When pyrochlore Ta2Ca2O7 is calculated with LAK, the volume per atom is 13 Å³ per atom. In experiments on Ta2Ca2O7 (Fd-3m), the volume is 12.67 Å³/atom (diffraction).